Q: What does DFT (r2SCAN) give for CuPt (P4mm)?
A: The intrinsic resistivity at 300 K is 6.0 μΩ-cm.

Q: What does DFT (PBEsol) give for HgAcO<sub>6</sub>I (P312) (ε<sub>biax</sub> = -1.5% in the (0001) plane) (remark: without LO-TO splitting)?
A: The top zone-centre optical mode is 693 1/cm.

Task: estimate the N12-SX result for CrV<sub>2</sub>Ti (P4/mmm).
Answer: D(E) averaged from about 0.2 eV below to about 0.2 eV above E<sub>F</sub> 0.924 states/eV per atom and mean Fermi speed 4.585 10⁵ m/s

Task: estimate the DFT (r2SCAN) result for HfCl4 (I41/amd).
Answer: V/N 22.6 Å³/atom
Measurements on HfCl4 (P2/c) find a volume of 27.35 Å³/atom (diffraction).

Q: What does DFT (PBEsol) give for Sn<sub>2</sub>Cs<sub>2</sub>Cl<sub>5</sub>I (Amm2) ((001) in-plane biaxial strain of +2%, no out-of-plane cell relaxation)?
A: The strain energy is 4.789 meV/atom and the ⟨σ<sub>∥</sub>⟩ (tension positive) is 1.011 GPa.

Q: What does PBEsol+SOC give for TiMnCu<sub>2</sub>S<sub>2</sub>Se<sub>2</sub> (Fmm2) (remark: not the ground state)?
A: The net magnetization is 0.62 Bohr magnetons per atom.

Q: What does DFT (PBEsol) give for In<sub>3</sub>MgBa (I-4m2)?
A: The theoretical VBM–CBM gap is 0.00 eV.

Q: What does r²SCAN+D3(BJ) give for zirconium disulfide (C2/m)?
A: The V/N is 23.0 Å³/atom.

Q: What does DFT (r2SCAN) give for Al<sub>7</sub>As<sub>2</sub>Sb<sub>5</sub> (R3m) (remark: without LO-TO splitting)?
A: The top zone-centre optical mode is 366 1/cm.

Task: estimate the hybrid DFT (HSE06) result for InGa5N5Sb (P3m1).
Answer: theoretical VBM–CBM gap 0.00 eV

Task: estimate the LDA+U result for CoKO<sub>2</sub> (P4/nmm) (ε<sub>biax</sub> = +1% in the (001) plane) (remark: not the ground state).
Answer: theoretical VBM–CBM gap 0.84 eV

Task: estimate the hybrid DFT (HSE06) result for MgNiY<sub>2</sub> (P4/mmm).
Answer: D(E) averaged from about 0.2 eV below to about 0.2 eV above E<sub>F</sub> 0.569 states/eV per atom

Task: estimate the hybrid DFT (HSE06) result for B2 LaIn.
Answer: theoretical VBM–CBM gap 0.00 eV

Task: estimate the DFT (PBEsol) result for Pd<sub>2</sub>Cu (I4/mmm) (remark: without LO-TO splitting).
Answer: top zone-centre optical mode 228 1/cm

Q: What does hybrid DFT (HSE06) give for ordered ZnS<sub>0.5</sub>Se<sub>0.5</sub> (P3m1) (uniaxial [0001] strain of +2.25%, laterally clamped)?
A: The theoretical VBM–CBM gap is 2.50 eV.

Q: What does DFT (PBEsol) give for magnesium selenide (P3m1) (remark: without LO-TO splitting)?
A: The top zone-centre optical mode is 324 1/cm.

Q: What does HSE06+D3 give for orthorhombic antimony selenide (uniaxial [001] strain of +1%) (remark: without LO-TO splitting)?
A: The top zone-centre optical mode is 242 1/cm.
Measurements on Sb2Se3 (Pnma) find a highest zone-centre phonon of 213 cm⁻¹ (at 300 K, by Raman spectroscopy, on a single crystal).

Q: What does DFT (PBEsol) give for Mo2RhNi (I4/mmm)?
A: The single-crystal elastic constant C44 is 161.9 GPa, the isotropically averaged Drude plasma energy is 6.094 eV, the ω<sub>p</sub> (basal plane) is 6.622 eV, the intraband plasma energy for polarisation parallel to the c axis is 4.870 eV, the ⟨ρλ⟩ (orientational average) is 7.369 10⁻¹⁶ Ω m² and the basal-plane ρλ is 6.723 10⁻¹⁶ Ω m².

Task: estimate the rev-vdW-DF2 result for SrTeF<sub>6</sub> (C2/m).
Answer: formation energy per atom -2.67 eV/atom

Q: What does DFT (PBEsol) give for ordered Mg<sub>0.75</sub>Zn<sub>0.25</sub>Se (I-42m)?
A: The formation energy per atom is -1.07 eV/atom.

Q: What does DFT (PBEsol) give for BaCaAu2P2 (P-3m1)?
A: The B<sub>0</sub> is 72 GPa.

Task: estimate the hybrid DFT (HSE06) result for VLiTe<sub>2</sub> (P6<sub>3</sub>/mmc) (ε<sub>biax</sub> = +2% in the (0001) plane).
Answer: strain perpendicular to the (0001) plane -1.338 %

Task: estimate the DFT (PBEsol) result for MgCdSi2As4 (I-4) (+1.2% uniaxial strain along [110]).
Answer: V/N 23.5 Å³/atom

Q: What does DFT (r2SCAN) give for ZrAl<sub>2</sub>BaO<sub>6</sub> (P-3m1)?
A: The effective mass of electrons is 1.74 mₑ.